DFT results

PBEsol run on CoNi5S8 (space group F-43m, #216), under uniaxial strain of +2.4% in the [110] direction finished: volume per atom = 14.4 Å3/atom
rev-vdW-DF2 run on Sb3AsSe3 (space group R-3m, #166) finished: volume per atom = 26.9 Å3/atom
LDA run on PbCdSn2Se4 (space group P2/m) finished: volume per atom = 25.0 Å3/atom
SG4 run on titanium monosilicide (space group P4/mmm, #123) finished: volume per atom = 14.1 Å3/atom
PBEsol run on TiIrCuAl5 (space group P3m1, #156), +1% equibiaxial strain in (0001) finished: volume per atom = 15.4 Å3/atom
HSE06 run on zinc telluride (space group P6_422, #181), -2% equibiaxial strain in (10-10) finished: volume per atom = 25.5 Å3/atom [experiment: unstrained ZnTe (F-43m): volume = 28.22 Å³/atom (diffraction)]
r2SCAN+D3(BJ) run on C14H4S12 (space group P-1, #2), +1.2% equibiaxial strain in (010) finished: volume per atom = 15.4 Å3/atom [experiment: unstrained C14H4S12 (P-1): volume = 15.67 Å³/atom (292 K, diffraction)]
PBEsol run on Si5CSn4 (space group R3m, #160), at 1.5 gigapascals finished: volume per atom = 22.8 Å3/atom
SevenNet-0 (machine-learned potential) run on Ni2SbAsO8 (space group Imm2, #44) finished: volume per atom = 10.5 Å3/atom
LDA run on NbRhCoCu (space group F-43m, #216) finished: volume per atom = 12.9 Å3/atom
HSE06 run on YGa (space group Cmcm, #63), under uniaxial strain of +1% in the [100] direction finished: volume per atom = 24.2 Å3/atom [experiment: unstrained YGa (Cmcm): volume = 23.79 Å³/atom (diffraction)]
rVV10 run on C4N5S3 (space group P-1, #2), +2% equibiaxial strain in (100) finished: volume per atom = 13.8 Å3/atom [experiment: unstrained C4N5S3 (P-1): volume = 13.91 Å³/atom (293 K, diffraction)]
HSE06 run on RuAl2 (space group Fddd), -2% biaxial strain in the (001) plane finished: volume per atom = 13.2 Å3/atom
MACE-MPA-0 (machine-learned potential) run on In2AlAs2Sb (space group P-3m1, #164), -1% equibiaxial strain in (0001) finished: volume per atom = 23.3 Å3/atom
PBEsol run on HfZr2PdNi3Sb4 (space group Pm, #6) finished: volume per atom = 18.8 Å3/atom
optB88-vdW run on tin carbide (space group P6_3mc, #186) finished: volume per atom = 16.8 Å3/atom